Calculated properties

Ga substituting for Si (site 4 of 5) in Ta3Si5C8 (space group Pm) (1 in 10) was studied in r2SCAN, where its unit cell dimension a equals 5.653 angstrom, its unit-cell parameter b equals 3.196 angstrom, its c lattice constant equals 10.62 angstrom, its average nearest-neighbor distance at the 4-coordinate dopant site equals 2.043 angstrom and its relative change in volume per atom equals 1.335 %. Within r2SCAN, Ba<sub>2</sub>Sr<sub>2</sub>ZnHgBi<sub>4</sub> (space group No. 8) is found to have an average nearest-neighbor distance around Zn (CN = 6) of 3.085 angstrom and an average nearest-neighbor distance around Hg (CN = 6) of 3.173 angstrom. L12 Fe3Ga (space group Pm-3m) was studied in r2SCAN+rVV10, where its DOS near E<sub>F</sub> (about ±0.4 eV) equals 0.443 states/eV per atom, its spin polarization near the Fermi level equals -45.94 % and its maximum local spin moment equals 2.579 Bohr magnetons. Experiment gives Fe3Ga (Fm-3m) an ordered moment of 1.7 μB (for Fe). Pt substituting for Ir in Ta3Ir (space group Pm-3n) (1 in 8) was studied in HSE06 (remark: doubtful: it includes the strain energy of another functional's geometry), where its substitutional energy equals 0.33 eV. Within SevenNet-0 (machine-learned potential), VIr<sub>3</sub>In<sub>2</sub> (space group No. 123) is found to have a c<sub>44</sub> of 58.59 GPa, a VRH Poisson's ratio of 0.439, an aggregate compressional wave velocity V<sub>P</sub> of 3.865 km s⁻¹, a shear sound speed (polycrystalline) of 1.276 km s⁻¹ and an elastic-constant Debye temperature T<sub>D</sub> of 170.0 K. Within HSE06, a neutral Ga-on-Y antisite (6-fold site) in Y4GaN3 (space group P63/mmc) (48-atom cell, from the pure elements) (remark: doubtful: it includes the strain energy of another functional's geometry) is found to have an energy of formation of 5.00 eV. Within rVV10, a nanosheet of In<sub>5</sub>GaTeSe<sub>5</sub> (space group No. 8) (1 layer) is found to have a cleavage energy E<sub>cl</sub> of 0.32 J m-2. Within PBEsol, the (100) face of HfGeS (space group No. 129) (3.6 Å film) is found to have a γ<sub>surf</sub> of 0.98 J m-2. Within HSE06, CoCuCrS<sub>4</sub> (space group No. 16) (remark: doubtful: it includes the strain energy of another functional's geometry) is found to have an enthalpy of mixing ΔH<sub>mix</sub> from the P-42m end members Cu<sub>2</sub>CrS<sub>4</sub> and Co<sub>2</sub>CrS<sub>4</sub> of -34.33 meV/atom. Within MS-B86bl, Hg<sub>3</sub>TeSe<sub>2</sub> (space group No. 6) (remark: doubtful: it includes the strain energy of another functional's geometry) is found to have an enthalpy of mixing ΔH<sub>mix</sub> from the R3m end members HgSe and HgTe of 8.649 meV/atom. The (110) face of MgSc<sub>2</sub>In (space group No. 47) (7.7 Å film) was studied in HSE06, where its work function φ equals 4.00 eV. Within LDA, tetragonal Sc₂Rh₅CuB₂ (space group P4/mbm, no. 127) is found to have a DOS near E<sub>F</sub> (about ±0.4 eV) of 0.498 states/eV per atom. Within LDA, a neutral vacant N site (site 3 of 8) in InAl<sub>7</sub>N<sub>8</sub> (space group No. 6) (32-atom cell) (remark: doubtful: the moment doesn't fit the electron count, so bands are partly filled on this k-mesh) is found to have a net spin magnetisation per cell of 0.537 Bohr magnetons and a maximum local spin moment of 0.127 Bohr magnetons. The (001) face of Sc<sub>3</sub>Te<sub>4</sub> (space group No. 12) (6.3 Å film) was studied in r2SCAN+D3(BJ)-ATM (remark: doubtful: it includes the strain energy of another functional's geometry), where its γ<sub>surf</sub> equals 1.07 J m-2. Within HSE06, La<sub>2</sub>NiCuO<sub>6</sub> (space group No. 148) is found to have a calculated band-gap energy of 0.00 eV. Within vdW-DF, SnGe<sub>2</sub>Te<sub>6</sub> (space group No. 15) is found to have a calculated band-gap energy of 0.40 eV. Within LDA, a neutral Li interstitial in Ba2ScBiO6 (space group R-3) (30-atom cell, from the pure elements) (remark: doubtful: it includes the strain energy of another functional's geometry) is found to have an energy of formation of -0.62 eV. CdI<sub>2</sub> (space group No. 164) was studied in MACE-MPA-0+D3(BJ) (machine-learned potential), where its cell volume per atom equals 35.2 Å³ per atom. In the lab, CdI2 (P-3m1) shows a volume of 35.47 Å³/atom (diffraction). Ru-site Au (next to 6 Ru and 8 Ti) in ScTi<sub>2</sub>Ru<sub>3</sub> (space group No. 123) (1 in 12) was studied in mBEEF (remark: doubtful), where its DOS near E<sub>F</sub> (about ±0.4 eV) equals 0.305 states/eV per atom. The (110) face of IrCoPtAl (space group No. 99) (5.9 Å film) was studied in HSE06 (remark: doubtful: it includes the strain energy of another functional's geometry), where its γ<sub>surf</sub> equals 2.07 J m-2. Within r2SCAN+D3(BJ)-ATM, a neutral vacant S site (site 5 of 10) in Nb<sub>4</sub>MoS<sub>10</sub> (space group No. 160) (45-atom cell, from the pure elements) is found to have an energy of formation of 2.53 eV. Within TASK, Ag substituting for Au in Nb6RuAu (space group Pm-3) (1 in 4) is found to have a DOS near E<sub>F</sub> (about ±0.4 eV) of 0.712 states/eV per atom. Within HSE06, neutral antisite Zr on the Sb sublattice (4-fold site) in Zr<sub>3</sub>Pt<sub>4</sub>Sb<sub>4</sub> (space group No. 121) (33-atom cell) is found to have a calculated largest eigenvalue gap in the neighborhood of the Fermi level of 0.806 eV and a calculated ε(lowest unoccupied) − ε(highest occupied) of 0.000 eV. MgRh<sub>2</sub>Si (space group No. 123) was studied in HSE03, where its DOS near E<sub>F</sub> (about ±0.4 eV) equals 0.292 states/eV per atom.